{"compound": "CuFeO2", "space_group": "P41212", "system": "transition: Néel", "method": "r²SCAN+U fit to orders", "mean-field Néel temperature by the fit to orders [K]": 911, "Curie-Weiss temperature by the fit to orders [K]": -997, "magnon bandwidth by the fit to orders [meV]": 96, "magnon speed by the fit to orders [km/s]": 27.7}
{"compound": "BCo4La", "space_group": "P6/mmm, hexagonal", "system": "compare: mixture", "method": "LDA against the same mixture", "energy in LDA above the mixture of its competing phases [meV per atom]": -5}
{"compound": "Ca3CuO4", "space_group": "Pmmm, orthorhombic", "method": "r²SCAN", "bulk modulus [GPa]": 122}
{"compound": "TlLaTe2", "space_group": "Fm-3m", "method": "r²SCAN+rVV10", "formation energy [eV per atom]": -1.19}
{"compound": "(130)-oriented RbTe2Ti surface", "space_group": "C2/c, monoclinic", "method": "r²SCAN", "surface energy [J/m²]": 0.14}
{"compound": "O7TcY3", "space_group": "C2221, orthorhombic", "method": "r²SCAN", "bulk modulus [GPa]": 153}
{"compound": "CSiTi2 MAX phase", "method": "r²SCAN", "bulk modulus [GPa]": 175}
{"compound": "AlBiSn2", "space_group": "R-3m, rhombohedral", "method": "r²SCAN+rVV10", "density [g/cm³]": 6.04, "energy above competing phases [meV/atom]": 187, "cohesive energy [eV/atom]": 3.12, "states at Fermi level [per eV per atom]": 0.54}
{"compound": "Ag2HfIrO5", "space_group": "Pm, monoclinic", "method": "r²SCAN", "remark": "the magnetic order is undecided", "net magnetic moment [μB per atom]": 0.08}
{"compound": "Ge2Ni3", "space_group": "R-3m, rhombohedral", "method": "r²SCAN", "formation energy [eV per atom]": -0.26}
{"compound": "In2O5Si", "space_group": "P-1, triclinic", "method": "r²SCAN", "formation energy [eV per atom]": -2.27}
{"compound": "FeO3Sc", "space_group": "Cm, monoclinic", "experimental value": "FeO3Sc (R3c): ordered moment = 3.71 μB (for Fe, 5 K, neutron powder diffraction)", "method": "r²SCAN", "largest atomic moment [μB]": 3.67, "magnetisation [T]": 0.00, "lead of parallel spins over the best other order [meV per magnetic atom]": -153}
{"compound": "P4Sc2Sr3", "space_group": "Pnma, orthorhombic", "method": "r²SCAN", "volume [Å³ per atom]": 27.8}
{"compound": "GaTi2V5", "space_group": "Fm-3m, cubic", "method": "r²SCAN", "bulk modulus [GPa]": 115}
{"compound": "Fe2Ga2Te5", "space_group": "C2, monoclinic", "method": "r²SCAN+rVV10", "computed least direct gap [eV]": 0.45}
{"compound": "manganese ferrite (MnFe2O4)", "space_group": "R-3m, rhombohedral", "experimental value": "MnFe2O4 (Fd-3m): volume = 10.96 Å³/atom (diffraction)", "method": "r²SCAN+U+rVV10", "volume [Å³ per atom]": 12.0}
{"compound": "Mo2NW", "space_group": "R-3m, rhombohedral", "method": "r²SCAN", "net magnetic moment [μB per atom]": 0.00}
{"compound": "Zr2TaFe6", "space_group": "R-3m", "method": "r²SCAN+DMFT at 600 K with a fixed double counting", "magnetic ions' share of the states at the poorer edge of the gap by DMFT, taken as 0 if there is no gap or a wide band sets it [%]": 0.00}
{"compound": "Co2Mo2Si2Zr3", "space_group": "Pnma, orthorhombic", "method": "r²SCAN", "formation energy [eV per atom]": -0.47}
{"compound": "BrGdI", "space_group": "P63mc, hexagonal", "method": "r²SCAN+rVV10 fit to orders, Monte Carlo", "ordering temperature by the fit to orders [K]": 313}
{"compound": "CrHo2O5", "space_group": "C2/c, monoclinic", "method": "r²SCAN+U", "bulk modulus [GPa]": 86}
{"compound": "Ta2Mo2C3", "space_group": "P4/nmm", "method": "r²SCAN", "volume [Å³ per atom]": 11.6}
{"compound": "Be3Bi2P4", "space_group": "P21/m, monoclinic", "method": "r²SCAN+rVV10", "computed band gap [eV]": 0.00}
{"compound": "NiIn2Te4", "space_group": "R-3m", "method": "r²SCAN+rVV10", "density [g/cm³]": 6.04, "energy above competing phases [meV/atom]": 47, "cohesive energy [eV/atom]": 3.20}
{"compound": "GeNi6O8", "space_group": "Fm-3m, cubic", "method": "r²SCAN+U", "net magnetic moment [μB per atom]": 0.00}
{"compound": "AlHf2O3", "space_group": "Cmcm, orthorhombic", "method": "r²SCAN", "formation energy [eV per atom]": -2.89}
{"compound": "cubic tetranickel nitride", "method": "r²SCAN", "density [g/cm³]": 8.16, "states at Fermi level [per eV per atom]": 0.89}
{"compound": "Ga2LaO6Y", "space_group": "Fddd, orthorhombic", "method": "r²SCAN", "formation energy [eV per atom]": -2.97}
{"compound": "AlSiAsTe", "space_group": "F-43m", "system": "(100) surface", "method": "r²SCAN", "ionization potential [eV]": 5.22}
{"compound": "ISbSe2Zn4", "space_group": "I-42m, tetragonal", "method": "r²SCANh", "formation energy [eV per atom]": -0.58}
{"compound": "BaMgSe6Sn2", "space_group": "P-62m, hexagonal", "method": "r²SCAN", "density [g/cm³]": 4.75, "energy above competing phases [meV/atom]": 266, "cohesive energy [eV/atom]": 3.33}
{"compound": "(10-12)-oriented As2CoPd3 surface", "space_group": "P-62m, hexagonal", "system": "NM calculation", "method": "r²SCAN", "surface energy [J/m²]": 1.05}